In the lab, ZrPtSi (Pnma) shows a = 6.597, b = 3.902, c = 7.54 Å (powder XRD, on the paper's own axes). We ran r2SCAN on ZrPtSi (space group Pnma, #62) (-1% uniaxial deformation along [001]) and found that its lattice constant a is 6.650 Å, its lattice constant b is 3.924 Å, its lattice constant c is 7.488 Å, its density is 10.69 g/cm³, its mean distance to the nearest neighbour is 2.572 Å and its shortest distance from Pt to its first shell of neighbours is 2.479 Å.
When GaB4P5 (space group R3m, #160) is calculated with r2SCAN, the lattice constant a is 3.319 Å, the lattice constant c is 41.40 Å, the density is 3.379 g/cm³ and the mean distance to the nearest neighbour is 1.993 Å.
As measured, Br (Cmce) has a = 6.567, b = 4.468, c = 8.694 Å (5 K, diffraction, on the paper's own axes) and a density of 3.937 g/cm³ (solid, solid at melting point). We ran HSE06+D3 on Br (bromine) (space group Cmce, #64) and found that its lattice constant a is 7.322 Å, its lattice constant b is 4.422 Å, its lattice constant c is 8.784 Å, its density is 3.732 g/cm³, its mean distance to the nearest neighbour is 2.303 Å and its shortest distance from Br to its first shell of neighbours is 2.303 Å.
We ran HSE06 on Sn2Ge3SSe4 (space group R3m) and found that its lattice constant a is 4.003 Å, its lattice constant c is 52.79 Å, its density is 5.463 g/cm³, its mean distance to the nearest neighbour is 2.697 Å, its shortest distance from Se to its first shell of neighbours is 2.661 Å and its longest distance from Se to its first shell of neighbours is 3.081 Å.